Calculated properties

Crystal	Symmetry	System	Method	Remark	Highest-frequency Γ mode without LO–TO splitting [1/cm]	measured
barium lanthanum zinc silicide (BaLaZn2Si2)	P-3m1	ε_biax = -1% in the (0001) plane	SevenNet-l3i5 (machine-learned potential)	without LO-TO splitting	262	-
cadmium mercury zinc sulfide (CdHg2Zn2S5)	R3m	-	GGA-PBEsol	without LO-TO splitting	329	-
AlPtCu4	F-43m	-	EAM (force field)	without LO-TO splitting	402	-
ScZrRuRh	F-43m	-	GGA-PBEsol	without LO-TO splitting	254	-
In3GaTeS3	Pm	-	GGA-PBEsol	without LO-TO splitting	324	-
tetradymite (Bi2Te2S)	R-3m	+1.12% shear strain between [1-100] and [0001]	DFT-LDA	without LO-TO splitting	196	-
CdZn4Se4Te	Imm2	at 2 GPa	r²SCAN	without LO-TO splitting	236	-
Sc2TiZn	P4/mmm	-	GGA-PBEsol	without LO-TO splitting	229	-
titanium zinc germanide (TiZnGe)	P-6m2	-	DFT-LDA	without LO-TO splitting	267	-
tetragonal PbTiO3	P4mm	-1% uniaxial strain along [100]	r²SCAN	without LO-TO splitting	748	unstrained PbTiO3 (tetragonal perovskite, P4mm): highest zone-centre phonon 626.8 cm⁻¹ (ceramic, 300 K, unpolarised Raman)
alpha-CdSO4	-	P = 4 GPa	PET-OMAD-S (machine-learned potential)	without LO-TO splitting	1129	-
Ta2V2GeSi	P4mm	-	SevenNet-0 (machine-learned potential)	without LO-TO splitting	383	-
zirconium palladium silicide (ZrPd3Si2)	P6/mmm	-	HSE	without LO-TO splitting	408	-
Al5P2As2Bi	R3m	ε_biax = -1.5% in the (0001) plane	GGA-PBEsol	without LO-TO splitting	445	-
Ca-Li compound CaLi	Pm-3m	-	HSE	without LO-TO splitting	255	-
chromium silicide (Cr3Si)	Fm-3m	-	DFT-LDA	doubtful; without LO-TO splitting	404	-
sodium cadmium tin telluride (Na2CdSnTe4)	I-4	-	GGA-PBEsol	without LO-TO splitting	185	-
lithium zinc phosphide (LiZnP)	P63mc	-	PET-OMAD-S (machine-learned potential)	without LO-TO splitting	340	LiZnP (F-43m): highest zone-centre phonon 363 cm⁻¹ (Raman scattering)
strontium calcium palladium oxide (SrCaPd2O6)	Amm2	-	r²SCAN	without LO-TO splitting	633	-
Cu2ZnIn2Se3S2	Cm	-	PET-OMAD-S (machine-learned potential)	without LO-TO splitting	323	-
bixbyite In2O3	Ia-3	+1.2% biaxial strain in the (001) plane	GGA-PBEsol	without LO-TO splitting	588	In2O3 (Ia-3): highest zone-centre phonon 636 cm⁻¹ (at 10 K, by Raman spectroscopy, on a single crystal)
Mg-Sc-Cu compound MgScCu4	F-43m	uniaxial strain ε = -1% along [111]	GGA-PBEsol	without LO-TO splitting	314	-
Sc-Fe-Pd compound Sc2FePd	P4/mmm	-	GGA-PBEsol	without LO-TO splitting	330	-
tantalum tungsten molybdenum carbide (Ta2WMoC4)	P3m1	-	GGA-PBEsol	without LO-TO splitting	688	-
In2Al2P3As	R3m	uniaxial strain ε = -1% along [0001]	r²SCAN	without LO-TO splitting	449	-
cristobalite-type AlPO4	I-4	uniaxial strain ε = +0.75% along [100]	r²SCAN	without LO-TO splitting	1127	-
lead indium oxide (Pb2In2O5)	P4/mmm	-	DFT-LDA	without LO-TO splitting	730	-
Mg-Cu-Al compound MgCuAl	Imma	P = 10 GPa	PET-OMAD-S (machine-learned potential)	without LO-TO splitting	508	-
LiSrP	P-6m2	+1.2% biaxial strain in the (11-20) plane	AM05	without LO-TO splitting	438	-
NaAcSbH	P-6m2	+1% uniaxial strain along [0001]	GGA-PBEsol	without LO-TO splitting	844	-
Cd4Hg2Se2TeS3	C2	P = 6 GPa	HSE	without LO-TO splitting	313	-
Sn3GeS2Se6	P3m1	+1.6% biaxial strain in the (0001) plane	rVV10	without LO-TO splitting	282	-